Computed values

calcium metavanadate (space group Pnma) | r2SCAN | bulk modulus 102 GPa [experiment: CaV2O6 (C2/m): bulk modulus 49.1 GPa (powder, high-pressure synchrotron X-ray diffraction)]
CuIn32As7P24 (space group Cmm2) | r2SCAN+rVV10 | bulk modulus 65 GPa
Tm2InTe (space group Cmcm) | r2SCAN+rVV10 | bulk modulus 70 GPa
La3Ni2Ga3 (space group Cmcm) | r2SCAN | bulk modulus 63 GPa
Hf4Re3Al (space group Pmmm) | r2SCAN | bulk modulus 186 GPa
Pt15CdSi8 (space group I-4m2) | r2SCAN | bulk modulus 212 GPa
Ho3SnSe2 (space group P-3m1) | r2SCAN+rVV10 | bulk modulus 72 GPa
Bi2InNbO7 (space group Imma) | r2SCAN | bulk modulus 160 GPa
Y2PdAl (space group P4/mmm) | r2SCAN | bulk modulus 77 GPa
Sc8FeCu2 (space group C2/m) | r2SCAN+rVV10 | bulk modulus 72 GPa
Zn2Si2As3P (space group C2) | r2SCAN+D4 | bulk modulus 83 GPa
Na3CoO3 (space group P-1) | r2SCAN+U | bulk modulus 57 GPa
sodium lanthanum sulfide (space group I41/amd) | r2SCAN+rVV10 | bulk modulus 49 GPa
Sc2OsSn (space group Fm-3m) | r2SCAN+rVV10 | bulk modulus 133 GPa
Zr16FeSi7 (space group I422) | r2SCAN | bulk modulus 126 GPa
In3Se4 (space group R-3m) | r2SCAN+rVV10 | bulk modulus 32 GPa